Calculated properties

| Compound | Symmetry | System | Theory | Remark | Result | observed |
|---|---|---|---|---|---|---|
| ordered Na3.5Li0.5B2O5 | P1 | - | PBE | - | calculated density 2.421 g/cc; average nearest-neighbor distance 1.708 Å; lattice constant a 6.439 Å; b 6.524 Å; lattice constant c 6.710 Å; average nearest-neighbor distance around Na (CN = 4) 2.380 Å | - |
| ordered In0.75Al0.25P | R3m | Fe_Al, 1 in every 4 substituted | LDA | doubtful: the moment doesn't fit the electron count, so bands are partly filled on this k-mesh | total spin moment ms of the cell 3.152 μ_B; maximum site-projected spin moment 2.459 μ_B | - |
| TaSi3C4 | P3m1 | (11-20)-oriented surface, film 7.9 angstroms in thickness | PBE | doubtful: it includes the strain energy of another functional's geometry | surface formation energy 2.2 J/m2 | - |
| alpha-cristobalite silicon dioxide | - | (001)-oriented surface, film 7.1 angstroms in thickness | PW91 | - | ionisation energy 8.2 eV | SiO2 (amorphous): ionisation energy 9.4 eV |
| SnPt2S2Se4 | C2 | sheet, 2L | rev-vdW-DF2 | - | ionisation energy 5.9 eV | - |
| Li3PSe4 | I-42m | - | PBE | - | calculated lowest direct bandgap 1.867 eV | - |
| BaSrZrMnO6 | Pmmm | - | PBE | not the ground state; doubtful: the cell and its end members may not have kept one structure | energy of mixing ΔE_mix (reference states: Sr2ZrMnO6 and Ba2ZrMnO6, both in space group P4/mmm) 2.821 meV per atom | - |
| ordered MoSi0.5Ge0.5 | - | (100) film, ≈10 Å thick, Mo → Nb substitution at the outermost Mo sites | PBEsol | - | calculated energy gap 0.0 eV | - |
| NbWTe3S | - | sheet | PET-OMAD-S (machine-learned potential) | - | formation energy from the elements -0.4 eV atom⁻¹ | - |
| Ga2NP | R3m | (11-20)-oriented surface, film 7.1 angstroms in thickness | PBE | - | EA 4.4 eV | - |
| Al3As2Sb | Imm2 | - | PET-OMAD-S (machine-learned potential) | - | B0 61 GPa | - |
| scandium aluminate perovskite | Pnma | - | PET-OMAD-S (machine-learned potential) | - | V/N 9 Å3/atom | volume 9.30 Å³/atom (293 K, diffraction) |
| Cs4RhCuC4 | P-3m1 | (11-20) surface, 11.2 Å film | LDA | doubtful: it includes the strain energy of another functional's geometry | surface formation energy 0.4 J/m2 | - |
| TiNbAlC | P6_3mc | (11-20)-oriented surface, film 4.6 angstroms in thickness | PBE | - | average nearest-neighbor distance 2.230 Å; distance between the top and bottom atomic planes of the slab 3.024 Å; shortest interatomic distance 2.011 Å | - |
| Au | I4/mmm | (001) surface, 10.1 Å film | LDA | doubtful: it includes the strain energy of another functional's geometry | surface formation energy 1.6 J/m2 | Au (fcc, Fm-3m): mean surface energy 1.4 J/m² |
| Al6SbAs5 | P31m | - | PBE0@PBE | - | calculated energy gap 2.7 eV | - |